Calculations on CaTiN2 (P3m1, trigonal) with PET-OMat-S (machine-learned potential) yield a mean atomic volume of 12.9 Å^3/atom. In the lab, CaTiN2 (Pmmn) shows a volume of 13.41 Å³/atom (293 K, diffraction).